Computed values

1. CsPbCl2Br (P4/mbm): GGA-PBEsol calculated E_gap 1.79 eV; vs measured: CsPbCl2Br (alloy, Pnma): band gap = 2.88 eV
2. wurtzite MgS (P63mc): GW (G₀W₀@r²SCAN) calculated E_gap 5.24 eV